Crystal & Symmetry & System & Theory & Remark & Result & experiment \\
\hline
tantalum titanium nitride (Ta$_{5}$TiN$_{6}$) & Imm2, No. 44 & - & PET-MAD-S 1.6 (machine-learned potential) & - & lowest optical phonon at the zone centre (negative if imaginary) 151.6 cm⁻¹ & - \\
intermetallic Ta$_{2}$AuAl & I4/mmm, No. 139 & - & PBEsol & without LO-TO splitting & highest zone-center phonon frequency 312 cm-1 & - \\
intermetallic HfV$_{2}$Rh$_{9}$ & P$\bar{3}$m1, No. 164 & - & MACE-MPA-0 (machine-learned potential) & without LO-TO splitting & highest zone-center phonon frequency 234 cm-1 & - \\
cubic perovskite BaNbO$_{3}$ & - & - & HISS & - & computed band gap 0.00 eV & - \\
intermetallic Y$_{3}$Zn & P4/mmm, No. 123 & - & LDA & - & density of states within about 0.2 eV of the Fermi level 1.138 states/eV per atom; mean Fermi velocity 2.760 10⁵ m/s & - \\
vanadium tungsten nitride (VWN) & Imma, No. 74 & - & BEEF-vdW & - & formation energy -0.46 eV/atom & - \\
intermetallic La$_{5}$Ag & P4/mmm, No. 123 & - & vdW-DF-cx & - & formation energy -0.08 eV/atom & - \\
intermetallic MgPtPd$_{2}$ & P4/mmm, No. 123 & -2% isotropic strain within the (001) plane & PET-OMat-S (machine-learned potential) & without LO-TO splitting & highest zone-center phonon frequency 262 cm-1 & - \\
intermetallic AuAg$_{2}$In & P4/mmm, No. 123 & - & PET-OMAD-S (machine-learned potential) & - & shear modulus (Hill average) 22.95 GPa; Young's modulus (Hill average) 63.98 GPa; elastic constant C11 124.3 GPa; elastic constant C12 98.61 GPa; elastic constant C13 84.23 GPa; elastic constant C33 122.3 GPa & - \\
intermetallic CaScZn$_{4}$ & Pmmm, No. 47 & +1% isotropic strain within the (001) plane & PET-MAD-S 1.6 (machine-learned potential) & - & energy relative to the unstrained cell 1.373 meV/atom; mean in-plane stress, positive in tension 1.159 GPa & - \\
ordered YSn$_{0.5}$Ge$_{0.5}$ & Pm, No. 6 & - & HSE06 & - & computed band gap 0.00 eV & - \\
zirconium titanium carbide (ZrTi$_{5}$C$_{6}$) & P$\bar{3}$m1, No. 164 & - & PBEsol & - & phonon-limited resistivity at 300 K 14.8 μΩ cm & - \\
antiperovskite Cr$_{3}$PtN & - & - & r2SCAN & not the ground state; doubtful; without LO-TO splitting & highest zone-center phonon frequency 661 cm-1 & - \\
RbKCaSnO$_{4}$ & P2/m, No. 10 & +3% biaxial strain in (001), no Poisson relaxation & HSE06 & - & computed smallest direct gap 3.470 eV & - \\
NiAl4Si & P4/mmm & - & r2SCAN+rVV10 & - & volume 16.1 Å³/atom & - \\
SrSnO3 & C2/m & - & r2SCAN & - & density 5.671 g/cm³; mean distance to the nearest neighbour 2.110 Å; lattice constant a 11.28 Å; lattice constant b 3.937 Å; lattice constant c 6.753 Å; β of the conventional cell 96.75 ° & SrSnO3 (orthorhombic, Pnma): density 6.56 g/cm³ (powder, X-ray density) \\
yttrium gold germanide (Y$_{2}$AuGe) & Amm2, No. 38 & - & r2SCAN & - & lowest optical phonon at the zone centre (negative if imaginary) 85.01 cm⁻¹ & - \\
intermetallic Pd$_{4}$PtAg$_{4}$ & I4/mmm, No. 139 & uniaxial strain ε = -2% along [001] & PET-OMat-S (machine-learned potential) & without LO-TO splitting & highest zone-center phonon frequency 166 cm-1 & - \\
cesium lanthanum lead fluoride (CsLaPbF$_{6}$) & P3, No. 143 & - & PBEsol & - & static dielectric constant 19.7 & - \\
In$_{5}$As$_{2}$PSO$_{2}$ & Pmm2, No. 25 & - & r2SCAN & - & formation energy -0.66 eV/atom & - \\
VCo2Zn & P4/mmm & - & PET-OMat-S (machine-learned potential) & without LO-TO splitting & highest zone-center phonon frequency 273 cm-1 & - \\
hafnium titanium oxide (Hf$_{2}$Ti$_{2}$O) & P$\bar{3}$m1, No. 164 & - & TPSS & - & formation energy -0.99 eV/atom & - \\
intermetallic Mg$_{2}$Y$_{3}$Sc & P4/mmm, No. 123 & - & r2SCAN & - & lowest optical phonon at the zone centre (negative if imaginary) 74.04 cm⁻¹ & - \\
AgCl$_6$Cs$_2$Ir & P-3m1 & - & MS-PBEl & - & hole mass (harmonic mean over directions) 2.710 m_e & - \\
B2 NiAl & Pm-3m & +1.5% shear strain between [110] and [001] & r2SCAN & without LO-TO splitting & highest zone-center phonon frequency 320 cm-1 & - \\
LaCl$_{2}$I & R$\bar{3}$m, No. 166 & - & rVV10 & - & volume 31.0 Å³/atom & - \\
Ta4Ti2C3 & P31m & - & SevenNet-l3i5 (machine-learned potential) & doubtful: the cell is unstable against strain in DFT & bulk modulus 206 GPa & - \\
HfS$_{3}$ (hafnium trisulphide) & P2$_{1}$/m, No. 11 & - & LDA & - & lowest optical phonon at the zone centre (negative if imaginary) 74.46 cm⁻¹ & - \\
MgCd3Te4 & P3m1 & +1% uniaxial strain along [1-100] & r2SCAN & - & computed smallest direct gap 1.470 eV & - \\
intermetallic TaIrRhZn & I$\bar{4}$m2, No. 119 & uniaxial strain ε = -0.75% along [001] & PET-OMat-S (machine-learned potential) & - & lowest optical phonon at the zone centre (negative if imaginary) 124.3 cm⁻¹ & - \\
rock-salt calcium monotelluride & Fm$\bar{3}$m, No. 225 & - & HSE06 & - & computed band gap 2.20 eV & optical gap 4.1 eV \\
calcium bismuth oxide (Ca$_{2}$Bi$_{2}$O$_{7}$) & P$\bar{1}$, No. 2 & - & r2SCAN+rVV10 & - & volume 15.8 Å³/atom & - \\